Formula; Symmetry; System; experiment; Method; Result
Ca1 Mg1 Si1; Pnma; (010) surface, 6.6-Å-thick slab; -; DFT (PBE); ionisation energy 3.29 eV
rh-In₂O₃; -; (0001) surface, 9.7-Å-thick slab; In2O3 (Ia-3): electron affinity = 4.45 eV; PBEsol+D3(BJ); conduction band minimum below the vacuum level 5.17 eV
orthorhombic LaRhO₃; -; -; volume = 12.43 Å³/atom (294 K, diffraction); DFT-LDA; average volume per atom 12.0 Å3/atom
In3 N6 Sc2 Y1; C2/m; (100) surface, 9.8-Å-thick slab; -; DFT (PBEsol); ionisation energy 4.38 eV